| formula | space group | system | experiment | functional | result |
|---|---|---|---|---|---|
| Fe₃Pt₂Ni₃ | P4mm | uniaxial strain ∥ [110]: -4.5%, transverse dimensions constant | - | PBEsol | DOS near E_F (about ±0.2 eV) 0.959 states/eV per atom; spin polarization near the Fermi level -33.03 %; max. atomic spin moment m_s 2.710 μB; ΔE vs. the undeformed cell 35.31 meV per atom; applied uniaxial stress (σ > 0 for tension) -21.76 GPa |
| CoCrV₂O₈ | C2/m | - | - | PBE+U | max. atomic spin moment m_s 3.080 μB |
| Si₂GeSn | P4̄m2 | +2% (001) biaxial strain, out-of-plane dimension fixed | - | LDA | wavenumber of the lowest-lying optical phonon at the Brillouin zone centre (negative if imaginary) 77.72 cm⁻¹ |
| Ruddlesden-Popper distrontium stannate | I4/mmm | (001)-plane biaxial strain: +0.75% | - | PBE | out-of-plane strain normal to (001) -0.475 % |
| cadmium dichloride (CdCl₂) | R3̄m | (0001)-plane biaxial strain: +2% | unstrained CdCl2 (R-3m): volume = 24.94 Å³/atom (diffraction) | revPBE+D3(BJ) | V/N 25 Å3/atom |
| w-boron nitride | P6₃mc | (0001)-plane biaxial strain: +1.5% | unstrained BN (hexagonal, P63/mmc): band gap = 6.4 eV (approximate) | HSE06@PBE | calculated energy band gap 6.7 eV |
| BaMn₂Zn₃ | Cmcm | - | - | PBE | V/N 21 Å3/atom |
| HfZrTi₂O₈ | Cm | uniaxially strained by -2% along [010] | - | r2SCAN | V/N 13 Å3/atom |